{"compound": "ordered Zr0.5Ti0.5O2", "space_group": "Cmmm", "system": "(001)-plane biaxial strain: -2%", "method": "HSE06", "calculated bandgap energy [eV]": 3.68, "experiment": "unstrained Zr0.5Ti0.5O2 (alloy, Pbcn): band gap = 3.65 eV (diffuse reflectance at room temperature)"}
{"compound": "NbTaLi2O6", "space_group": "R3", "system": "(10-10)-plane biaxial strain: +0.75%", "method": "HSE06@PBE", "calculated bandgap energy [eV]": 6.00}
{"compound": "Pt3Fe", "space_group": "P4/mmm", "system": "(001)-plane biaxial strain: +0.75%", "method": "LAK", "calculated bandgap energy [eV]": 0.00}
{"compound": "AlSbO2Se2", "space_group": "Cmmm", "method": "PBE", "calculated bandgap energy [eV]": 0.00}
{"compound": "ordered Mg0.25Zn0.75O", "space_group": "I-42m", "method": "PBEsol+U", "calculated bandgap energy [eV]": 1.86, "experiment": "Mg0.25Zn0.75O (alloy, P63mc): band gap = 3.83 eV (film, optical absorption)"}
{"compound": "Ba6ZrSnO2", "space_group": "P4/mmm", "method": "HSE06", "calculated bandgap energy [eV]": 0.00}
{"compound": "Cu2Se", "space_group": "Pn-3m", "method": "HSE06", "calculated bandgap energy [eV]": 2.98, "experiment": "Cu2Se (fluorite, Fm-3m): band gap = 1.2 eV (300 K, direct, uncertain)"}
{"compound": "Li3PTe4", "space_group": "I-42m", "method": "HSE06@PBE", "calculated bandgap energy [eV]": 1.50}
{"compound": "PtSnS2Se2", "space_group": "P3m1", "method": "HSE06@PBE", "calculated bandgap energy [eV]": 0.74}
{"compound": "Ag4FCl3", "space_group": "P4/mmm", "method": "PBE+D3(BJ)", "calculated bandgap energy [eV]": 0.63}
{"compound": "Cd2GeSiO6", "space_group": "R3", "system": "+2.4% axial strain along [0001] at fixed cross-section", "method": "HSE06", "calculated bandgap energy [eV]": 3.54}
{"compound": "B2 IrAl", "space_group": "Pm-3m", "system": "at 5 GPa", "method": "r²SCAN", "calculated bandgap energy [eV]": 0.00}
{"compound": "D022 Al3Nb", "space_group": "I4/mmm", "system": "(001)-plane biaxial strain: +0.75%", "method": "PBE", "calculated bandgap energy [eV]": 0.00, "experiment": "unstrained Al3Nb (tI8 (Al3Ti type), I4/mmm): band gap = 0 eV (a metal, no gap)"}
{"compound": "ordered PbSe0.2Te0.8", "space_group": "I4/mmm", "method": "HSE06", "calculated bandgap energy [eV]": 0.94}
{"compound": "NiCl2", "space_group": "R-3m", "system": "constrained to the NiBr2 lattice", "method": "LDA", "calculated bandgap energy [eV]": 0.83, "experiment": "unstrained NiCl2 (R-3m): band gap = 4.7 eV (single crystal, 100 K, photoconductivity)"}
{"compound": "ordered Sn0.2Si0.3Ge0.5", "space_group": "I-4m2", "system": "(001)-plane biaxial strain: +2.4%", "method": "HSE06", "calculated bandgap energy [eV]": 0.47}
{"compound": "ordered Hf0.5Zr0.5O2", "space_group": "P-4m2", "system": "+3.6% biaxial strain in (001), no Poisson relaxation", "method": "HSE06@PBE", "calculated bandgap energy [eV]": 5.64}
{"compound": "BiLi3", "space_group": "P6_3/mmc", "method": "HSE06@PBE", "calculated bandgap energy [eV]": 0.83, "experiment": "BiLi3 (Fm-3m): band gap = 0.7 eV (thermal gap)"}
{"compound": "Sc2InN3", "space_group": "P4/mmm", "method": "PBE", "calculated bandgap energy [eV]": 0.26}
{"compound": "ZrO2", "space_group": "P42/mnm", "system": "on the lattice of TiO2", "method": "PBE+SOC", "calculated bandgap energy [eV]": 3.97, "experiment": "ZrO2 (phase not stated): band gap = 5.8 eV (gate oxide)"}
{"compound": "4H-ZnS", "method": "rSCAN", "calculated bandgap energy [eV]": 2.81, "experiment": "band gap = 3.85 eV (4H)"}
{"compound": "In2Ba6NF", "space_group": "Fm-3m", "system": "-2.4% [001] uniaxial strain", "method": "PBEsol", "calculated bandgap energy [eV]": 0.00}
{"compound": "CaFCl", "space_group": "P4/nmm", "system": "+1.5% biaxial strain in (001), no Poisson relaxation", "method": "PBEsol0", "calculated bandgap energy [eV]": 7.87}
{"compound": "InGe2GaSe5", "space_group": "P3m1", "method": "PBEsol", "calculated bandgap energy [eV]": 0.00}
{"compound": "LuScO3", "space_group": "P3m1", "method": "B3LYP", "calculated bandgap energy [eV]": 5.61}
{"compound": "rock-salt SrS", "space_group": "Fm-3m", "method": "PBEsol+D3", "calculated bandgap energy [eV]": 2.29, "experiment": "band gap = 4.1 eV (298 K)"}
{"compound": "SiGeC14", "space_group": "Imm2", "system": "+1.5% biaxial strain in the (100) plane", "method": "PBE", "calculated bandgap energy [eV]": 1.24}
{"compound": "MoO3", "system": "sheet, +1% biaxial strain in its plane", "method": "GLLB-SC", "calculated bandgap energy [eV]": 3.73}
{"compound": "Ti2CaBaO6", "space_group": "Fm-3m", "system": "constrained to the BaPbTi2O6 lattice", "method": "PBEsol", "calculated bandgap energy [eV]": 1.78}
{"compound": "NbK3O8", "space_group": "I-42m", "system": "+3.6% biaxial strain in (100), no Poisson relaxation", "method": "PBE0@PBE", "calculated bandgap energy [eV]": 5.86}
{"compound": "CaKI3", "space_group": "P4/mbm", "method": "PBE", "calculated bandgap energy [eV]": 3.64}
{"compound": "CuMg2Ge", "space_group": "F-43m", "method": "r²SCAN", "calculated bandgap energy [eV]": 0.00}